Simulation summary

Bi₂YO₄Cl (P4/mmm, no. 123) / PBE+U / volume 17 Å³ per atom; vs lab value: volume 16.46 Å³/atom (diffraction)
Sn₂NaAs₂ (R3̄m, no. 166), ε_[11̄00] = -1.2%, uniaxial / PBEsol / volume 25 Å³ per atom; vs lab value: unstrained Sn2NaAs2 (R-3m): volume 25.55 Å³/atom (diffraction)
ordered Ba₀.₅Sr₀.₅TiO₃ (Pm, no. 6), P = 4 GPa / PBEsol+U (remark: doubtful) / volume 12 Å³ per atom
ordered BaZr₀.₅Ti₀.₅O₃ (P4/mmm, no. 123) / PBE / volume 14 Å³ per atom
zinc-blende Si₀.₅Ge₀.₅ (F4̄3m, no. 216) / LDA / volume 21 Å³ per atom
ordered LiTa₀.₅Nb₀.₅O₃ (R3, no. 146), P = 6 GPa / PBE / volume 10 Å³ per atom
Pd₂LiAs (Fm3̄m, no. 225) / PET-OMAD-S (machine-learned potential) / volume 14 Å³ per atom
NiTbTmSb₂ (P6₃mc, no. 186) / PBE / volume 24 Å³ per atom